DFT results

Calculations on AlB2-type hafnium diboride [P6/mmm] (at 12 gigapascals) with PET-OMAD-S (machine-learned potential) (remark: without LO-TO splitting) yield a highest-frequency Γ mode without LO–TO splitting of 819 cm-1.
With PBE+D3(BJ), we obtain for W2SeTe3 [P-6m2] (P3m1 order with 15% unlike pairs) a ΔEf of -0.2 eV atom⁻¹.
With B3LYP, we obtain for Ba2SrTi3O9 [Pm] (+2.4% equibiaxial strain in (001), other strain components zero) a calculated bandgap of 3.8 eV.
With DFT-PBE, we obtain for CdSn2O3 [C2/m] (-2.4% axial strain in the [010] direction) a mh* (harmonic average over directions) of 1.895 m_e, an elastic strain energy of 4.548 meV per atom and a uniaxial stress (+ tensile, − compressive) of -3.278 GPa.
Calculations on PbAl2HfO6 [R32] with DFT (LDA) yield a ΔEf of -3.0 eV atom⁻¹.
With rev-vdW-DF2, we obtain for N2OCl [R-3m] a DOS within ~0.2 eV of EF of 0.597 states/eV per atom.
With DFT (LDA), we obtain for Ta2VSi6 [C222] ((001) plane strained biaxially by -1.5%) a DOS within ~0.2 eV of EF of 0.417 states/eV per atom.
With DFT-r2SCAN, we obtain for Ga3V3N8 [P-6] (+1.6% axial strain along [11-20] at fixed cross-section) an elastic strain energy of 2.333 meV per atom and a uniaxial stress (+ tensile, − compressive) of 3.617 GPa.
Experimentally, unstrained ZnO (zinc blende, F-43m) has a band gap of 3.27 eV. Calculations on ZnO (zinc monoxide) [F-43m] (-1.5% equibiaxial strain in (111), other strain components zero) with DFT-HSE06 yield a calculated bandgap of 2.4 eV.
In experiments on unstrained FeF2 (rutile, P42/mnm), the ordered moment is 3.93 μB (single crystal, for Fe, high-energy nonresonant magnetic x-ray diffraction). Calculations on rutile-type iron difluoride (+1% axial strain along [001] at fixed cross-section) with r2SCAN0 yield a calculated minimum vertical band gap of 4.842 eV and a maximum atom-resolved spin moment of 3.763 μB.
Calculations on HfSi [Cmcm] with DFT-PBE yield a DOS within ~0.4 eV of EF of 0.497 states/eV per atom and a relative total energy (Cmmm phase taken as zero) of 2.26 meV per atom.
With rSCAN, we obtain for RhNiCu [I4mm] ((001) plane strained biaxially by +2%) a DOS within ~0.2 eV of EF of 0.945 states/eV per atom, an average Fermi velocity of 3.523 10⁵ m/s, a spin polarization near the Fermi level of -58.20 % and a maximum atom-resolved spin moment of 0.824 μB.
With r2SCAN+D3(BJ), we obtain for MgSnO2 [Pm] (at 7.5 GPa) an average volume per atom of 14 Å^3/atom.
With SevenNet-l3i5 (machine-learned potential), we obtain for PdPtCo2O4 [C2/m] a Hill-averaged shear modulus GH of 43.68 GPa and a modulus of elasticity (Hill average) of 123.5 GPa.
Calculations on CaPbTi2O6 [P4mm] with mBJ yield a calculated minimum vertical band gap of 3.848 eV.
As measured, CaHBr (P4/nmm) has a volume of 19.62 Å³/atom (diffraction). Calculations on PbFCl-type calcium hydride bromide with SevenNet-l3i5+D3(BJ) (machine-learned potential) yield an average volume per atom of 19 Å^3/atom.